First-principles data

LiAgSiS3 [P21/c] by r²SCAN+rVV10 -> formation energy per atom -0.8 eV per atom
GaPO4 [P21/c], no spin by r²SCAN+rVV10 -> atomic volume 13 Å³/atom [lab value: GaPO4 (P3121): volume = 12.60 Å³/atom (173 K, diffraction)]